First-principles data

We ran DFT-PBEsol on AuCuBi (P4/nmm) and found that its D_calc is 13.36 g/cc, its average nearest-neighbor distance is 2.700 Å, its lattice constant a is 4.200 Å, its unit cell dimension c is 6.619 Å and its average distance from the Bi site to the atoms in its nearest-neighbour shell is 2.784 Å. We ran HSE06@PBE on K6TaNbO16 (C2) (-2% biaxial strain in the (001) plane) and found that its computed minimum direct band gap is 5.350 eV. We ran DFT-PBE on calcium cadmium cobalt oxide (CaCdCo4O8) (F-43m) (under 5 GPa) and found that its effective mass of electrons is 0.91 m₀. We ran PBE+D3(BJ) on quartz (silica) (P3121) (ε_biax = -1% in the (0001) plane) and found that its computed minimum direct band gap is 6.158 eV. Experiment gives unstrained SiO2 (P42/mnm) an optical gap of 8.75 eV (single crystal, 290 K, optical absorption threshold). When CsRbPdIBr5 (Imm2) (+4.5% shear strain between [010] and [100]) is calculated with DFT-PBEsol, the strain energy per atom is 1.384 meV/atom and the shearing stress is 0.301 GPa. When W6AlSiC4 (P-6m2) (-1% uniaxial strain along [1-100]) is calculated with DFT-PBE, the electronic density of states near the Fermi level (within about 0.4 eV) is 0.610 states/eV per atom. We ran DFT-PBEsol on Zn2GeSiN4 (Pc) (uniaxially strained by -1% along [001]) and found that its d_max from Ge to its first coordination shell is 1.865 Å and its average Poisson strain is 0.255 %. When intermetallic TiWAl6 (P4/mmm) (ε_biax = -2.4% in the (001) plane) is calculated with DFT-r2SCAN, the electronic density of states near the Fermi level (within about 0.2 eV) is 0.236 states/eV per atom, the strain energy per atom is 19.85 meV/atom and the average in-plane stress (σxx + σyy)/2 (tensile > 0) is -9.016 GPa.